Computed values

V6FeNi in Pm-3 by PBE => formation energy -0.2 eV/atom
TiGeSi2N4O2 in P1, +2% axial strain in the [010] direction by HSEsol => calculated band gap 4.0 eV
Zn2AsBr in R-3m by PBE => lowest optical phonon at the zone centre (negative if imaginary) -32.73 cm⁻¹
GeTe2 in P42/nmc by r²SCAN+rVV10 => density of states within about 0.2 eV of the Fermi level 0.296 states/eV per atom
V2Hf3Se10 in P-3m1, (0001) biaxial strain, ε = +3% by PBE+D3(BJ) (remark: doubtful) => net magnetic moment 0.0 μB/atom
IrOTe in P3m1 by MACE-MPA-0 (machine-learned potential) => volume 18 Å³/atom
Ti3HfSi4 in Pm, +1% axial strain in the [010] direction by PBE => lattice constant a 5.073 Å, lattice constant b 3.718 Å, lattice constant c 6.612 Å, density 5.786 g/cm³, mean distance to the nearest neighbour 2.521 Å, shortest distance from Si to its first shell of neighbours 2.422 Å
TiNbCu2 in P4mm by SevenNet-0 (machine-learned potential) => shear modulus (Hill average) 27.54 GPa, Young's modulus (Hill average) 78.24 GPa, elastic constant C11 185.4 GPa, elastic constant C12 171.3 GPa, elastic constant C13 152.3 GPa, elastic constant C33 169.3 GPa
Co7W2Nb4 in R-3m by PBE => volume 13 Å³/atom
beta-Si3N4 in P63/m, +2% biaxial strain in the (0001) plane by PBEsol => calculated smallest direct gap 4.338 eV; vs experiment: unstrained Si3N4 (Fd-3m): band gap 5.05 eV
WSiC2 in R3m by PBEsol (remark: without LO-TO splitting) => highest zone-center phonon frequency 781 cm-1
Pd2CaBaSi2 in Pmm2 by PET-MAD-S 1.6 (machine-learned potential) => bulk modulus 72 GPa
BaCo2Si2O8 in P1 by r2SCAN => largest spin moment on one atom 3.020 μB
cinnabar (HgS) in P3221, -1.5% biaxial strain in the (10-10) plane by PBE+D3(BJ) => hole mass (harmonic mean over directions) 0.875 m_e, energy relative to the unstrained cell 1.736 meV/atom, mean in-plane stress, positive in tension -0.772 GPa
Mo4S5Se3 in P3m1, (0001) biaxial strain, ε = -1% by PBE+D3(BJ) => volume 18 Å³/atom
HfPI in P3m1 by LDA => calculated smallest direct gap 1.861 eV
Ta2Te5 in I4/mmm by MACE-MPA-0 (machine-learned potential) => volume 51 Å³/atom
SnSi2C3 in P63mc by LDA => calculated band gap 1.0 eV
Cu2KRbO4 in Amm2, (001) biaxial strain, ε = +0.8% by PBEsol => volume 19 Å³/atom
Zn4Se3Te in Cm, +2% uniaxial strain along [010] by PBE => lattice constant a 13.68 Å, lattice constant b 4.225 Å, lattice constant c 7.109 Å, density 5.149 g/cm³, mean distance to the nearest neighbour 2.504 Å, shortest distance from Te to its first shell of neighbours 2.629 Å
SnSeTe in P-6m2 by rev-vdW-DF2 => density 6.387 g/cm³, mean distance to the nearest neighbour 2.981 Å, lattice constant a 4.029 Å, lattice constant c 12.03 Å, mean distance from the Sn site to its 6 nearest neighbours 2.981 Å
SnZrPb2O6 in Pmm2, -0.75% axial strain in the [100] direction by r2SCAN => hole mass (harmonic mean over directions) 0.962 m_e, energy relative to the unstrained cell 0.653 meV/atom, uniaxial stress, positive in tension -1.634 GPa
Cu3Au-type Pt3Mn by r2SCAN => net magnetic moment 1.2 μB/atom; vs experiment: net moment 1.01 μB/atom (give or take 0.08, on a bulk sample)
EuMnCoAs2 in I-4m2 by PBEsol => lattice constant a 3.930 Å, lattice constant c 10.53 Å, density 8.492 g/cm³, mean distance to the nearest neighbour 2.462 Å, shortest distance from Eu to its first shell of neighbours 3.132 Å, longest distance from Eu to its first shell of neighbours 3.284 Å